First-principles data

Compound, Symmetry, System, Functional, Remark, Result, measured
ZrHfC, "R3m, No. 160", -, DFT-PBE, -, formation energy -0.70 eV/atom, -
galena (lead(II) sulfide), -, -, PW91, -, calculated band gap 0.36 eV, band gap 0.41 eV (bulk)
delafossite CuInO2, R-3m, -, DFT-PBEsol, -, shear modulus (Hill average) 36.57 GPa; Young's modulus (Hill average) 100.6 GPa; elastic constant C11 178.7 GPa; elastic constant C12 79.53 GPa; elastic constant C13 108.9 GPa; elastic constant C33 336.7 GPa, -
wurtzite ZnO, P63mc, +2.25% uniaxial strain along [0001], DFT-PBEsol, -, volume 11.9 Å³/atom, "unstrained ZnO (P63mc): volume 11.90 Å³/atom (293 K, diffraction)"
hcp Re, P63/mmc, +2.4% biaxial strain in the (0001) plane, PET-OMAD-S (machine-learned potential), -, "energy relative to the unstrained cell 27.91 meV/atom; mean in-plane stress, positive in tension 11.88 GPa", -
fcc palladium, -, external pressure of 10 GPa, DFT-PBEsol, -, lattice constant a 3.819 Å; density 12.69 g/cm³; mean distance to the nearest neighbour 2.701 Å; shortest distance from Pd to its first shell of neighbours 2.701 Å; longest distance from Pd to its first shell of neighbours 2.701 Å; change in volume -4.257 %, "Pd (Fm-3m) at ambient pressure: density 12.02 g/cm³ (wrought metal); Pd (fcc, Fm-3m) at ambient pressure: a = 3.89 Å (298 K)"
NaBiSe2, "R-3m, No. 166", -, DFT-PBE, -, volume 27.6 Å³/atom, -
AgCuAl, "F-43m, No. 216", -, DFT-r2SCAN, -, bulk modulus 97 GPa, -
zinc blende gallium(III) phosphide, "F-43m, No. 216", -, PET-MAD-S 1.6 (machine-learned potential), -, volume 20.2 Å³/atom, volume 20.24 Å³/atom (diffraction)
wurtzite zinc sulphide, "P63mc, No. 186", +1% [0001] uniaxial strain, PBEsol on HSE06 bands with spin–orbit coupling, -, "electron mobility at 300 K (mean over directions) 451.9 cm²/(V s); electron mobility at 300 K (along the stress) 478.3 cm²/(V s); electron mobility at 300 K (across the stress, on average) 438.8 cm²/(V s); hole mobility at 300 K (mean over directions) 41.29 cm²/(V s); hole mobility at 300 K (along the stress) 29.74 cm²/(V s); hole mobility at 300 K (across the stress, on average) 47.07 cm²/(V s)", "unstrained ZnS (phase not stated): electron mobility 0.014 m²/(V s) (293 K), hole mobility 10 cm²/(V s) (300 K, high-purity)"
ScInN2, "R3m, No. 160", biaxially strained by -0.8% in the (0001) plane, MACE-MPA-0+D3(BJ) (machine-learned potential), -, "energy relative to the unstrained cell 1.477 meV/atom; mean in-plane stress, positive in tension -1.986 GPa", -
CaMg2Sb2, "P-3m1, No. 164", -, DFT-PBEsol, without LO-TO splitting, highest zone-center phonon 244 cm-1, -